First-principles data

Calculations on SnGe2Si3N8 (space group Pm) with DFT (PBEsol) yield a hole conductivity effective mass (directional harmonic mean) of 1.323 m_e.
With optB86b-vdW, we obtain for ZrTiNb2N4 (space group R3m, no. 160) (+1% equibiaxial strain in (0001)) a calculated energy band gap of 0.00 eV.
With MEAM (force field), we obtain for CuPt (space group P4/mmm, no. 123) (at 1.5 gigapascals) a V/N of 13.4 A^3/atom.
With GW (G₀W₀@PBE), we obtain for GeSi2 (space group P-3m1, no. 164) (under uniaxial strain of +1.2% in the [1-100] direction) a calculated smallest direct gap of 1.614 eV.
With PET-MAD-S 1.6 (machine-learned potential), we obtain for AlN (space group P-6m2) (at 3 GPa) an enthalpy difference with respect to wurtzite of 722.1 meV atom⁻¹.
Calculations on Li2NiTiS4 (space group P2/m, no. 10) (uniaxial [001] strain of +2%, laterally clamped) with DFT (PBEsol) yield a net magnetic moment μ of 0.04 Bohr magnetons per atom.
Calculations on HAuO2 (space group Pa-3, no. 205) with DFT (PBEsol) yield a mean density of states in a window of roughly ±0.4 eV centred on E_F of 0.335 states/eV per atom.
Measurements on KBr (Fm-3m) find a highest zone-centre phonon of 115 cm⁻¹ (film, far-infrared transmission). With WC, we obtain for KBr (space group Fm-3m) (on the lattice of RbBr) (remark: without LO-TO splitting) an ω_max(Γ) of 73 1/cm.
Calculations on TaNb6N7 (space group P-6m2, no. 187) (-1.2% equibiaxial strain in (0001)) with DFT (PBE) yield a V/N of 10.7 A^3/atom.
With SevenNet-l3i5 (machine-learned potential), we obtain for RuCoNi2 (space group Cc) an arithmetic mean of the Voigt and Reuss shear moduli of 77.80 GPa, a Hill Young's modulus E_H of 210.0 GPa, a Poisson's ratio (Voigt–Reuss–Hill average) of 0.350, a v_L (polycrystal) of 5.813 km s⁻¹, a S-wave velocity of the polycrystalline material of 2.793 km s⁻¹ and a θ_D from elastic constants of 413.6 K.
Calculations on YSc2InN4 (space group P4/mmm, no. 123) with DFT (PBEsol) yield an average electron effective mass of 0.09 m_e.
With DFT (PBEsol), we obtain for WMo (space group R-3m) (at 9 GPa) a lattice parameter a of 2.936 Å, a unit-cell edge length c of 12.41 Å, a D_calc of 15.05 g cm⁻³, a mean nearest-neighbor separation of 2.674 Å, a shortest W nearest-neighbour distance of 2.674 Å and a longest W–neighbour distance in the first coordination sphere of 2.936 Å.
Experimentally, Sn (I41/amd) has a shear modulus of 19 GPa (single crystal) and a Young's modulus of 55 GPa (298 K). Calculations on Sn (space group Pm-3m) with PET-OMAD-S (machine-learned potential) yield an arithmetic mean of the Voigt and Reuss shear moduli of 15.55 GPa, a Hill Young's modulus E_H of 42.24 GPa, an elastic stiffness c11 of 120.5 GPa, an elastic stiffness c12 of 14.08 GPa and an elastic stiffness c44 of 4.51 GPa.
Experiment gives unstrained CuInTe2 (I-42d) a volume of 29.33 Å³/atom (diffraction). Calculations on chalcopyrite CuInTe2 (+2.25% equibiaxial strain in (110)) with PBE+D4 yield a V/N of 31.3 A^3/atom.
When PbS (Fm-3m) is measured, the longitudinal speed of sound is 3460 m/s (NaCl type), the transverse speed of sound is 2.05 km/s (from the shear modulus and density) and the Debye temperature is 228 K. With DFT-LDA, we obtain for B1 PbS a v_L (polycrystal) of 3.740 km s⁻¹, a S-wave velocity of the polycrystalline material of 2.088 km s⁻¹ and a θ_D from elastic constants of 237.2 K.
Calculations on CoNiTe2 (space group P-3m1, no. 164) (at 10 gigapascals) with CHGNet 0.3.0 (machine-learned potential) yield a V/N of 16.7 A^3/atom.
Calculations on ZnSnP2 (space group P-4m2, no. 115) with optB88-vdW yield a V/N of 23.6 A^3/atom.
With DFT (r2SCAN), we obtain for SrAl2ZrO6 (space group I-42m, no. 121) a D_calc of 5.384 g cm⁻³, a mean nearest-neighbor separation of 1.979 Å, a lattice parameter a of 5.203 Å, a unit-cell edge length c of 7.494 Å and a mean distance d_avg of the 4 nearest atoms from the Zr site of 2.130 Å.
Calculations on WMo2N3 (space group P63/mmc) with PET-OMat-S (machine-learned potential) yield a V/N of 10.1 A^3/atom.
With DFT (PBE), we obtain for LaScSi2O7 (space group C2, no. 5) (at 12 gigapascals) an average electron effective mass of 2.37 m_e.
Calculations on Mo2Se3Te (space group P3m1, no. 156) ((0001) biaxial strain, ε_∥ = +1.6%, ε_⊥ = 0) with rev-vdW-DF2 yield a mean nearest-neighbor separation of 2.587 Å, a shortest Mo nearest-neighbour distance of 2.554 Å and a longest Mo–neighbour distance in the first coordination sphere of 2.722 Å.
Calculations on Ti2MoNiSi4 (space group Pm, no. 6) (sheared by +6.75% between the [010] and [001] axes) with DFT (PBEsol) yield a mean nearest-neighbor separation of 2.330 Å, a shortest Ti nearest-neighbour distance of 2.427 Å and a longest Ti–neighbour distance in the first coordination sphere of 2.831 Å.
With PET-OMAD-S (machine-learned potential), we obtain for MgCdIn4S8 (space group F-43m) a V/N of 22.5 A^3/atom.
Calculations on W3Hf2Si10 (space group C2/m) with DFT (PBEsol) yield a calculated energy band gap of 0.00 eV.
With DFT (PBE), we obtain for SrInAs (space group P3m1, no. 156) an enthalpy of formation of -0.76 eV/atom.
Calculations on TiNbMo2 (space group Imm2) with PET-OMat-S (machine-learned potential) yield a V/N of 16.5 A^3/atom.
Calculations on Cd5Zn3SSe7 (space group R3m, no. 160) (-3.6% equibiaxial strain in (0001)) with Stillinger-Weber (force field) yield a V/N of 24.1 A^3/atom.
Calculations on BaSrHfNbO6 (space group P42/mmc) with AM05 yield a mean density of states in a window of roughly ±0.4 eV centred on E_F of 0.225 states/eV per atom.
Calculations on Be3CS (space group P3m1, no. 156) (-2.4% equibiaxial strain in (0001)) with PBE+D3(BJ) yield a min. optical phonon freq. at Γ (imag. as negative) of 138.0 1/cm and a direction-averaged optical dielectric constant of 8.729.
Experimentally, CsMnBi (P4/nmm) has an ordered moment of 4.33 μB (powder, for Mn, 8.5 K, neutron diffraction). With hybrid DFT (HSE06), we obtain for CsMnBi (space group P4/nmm, no. 129) a calculated smallest direct gap of 1.169 eV and a maximum local spin moment of 4.430 μ_B.
As measured, unstrained Te (P3121) has a volume of 33.94 Å³/atom (diffraction). With DFT-LDA, we obtain for Te-I (under uniaxial strain of +1% in the [11-20] direction) a V/N of 31.1 A^3/atom.
With DFT (PBEsol), we obtain for Cs2CoO2 (space group I4/mmm, no. 139) (remark: doubtful: the average over energy may be far from the value at the Fermi level itself, and can even change the other way) a mean density of states in a window of roughly ±0.2 eV centred on E_F of 0.539 states/eV per atom and a near-E_F spin polarization of -42.53 %.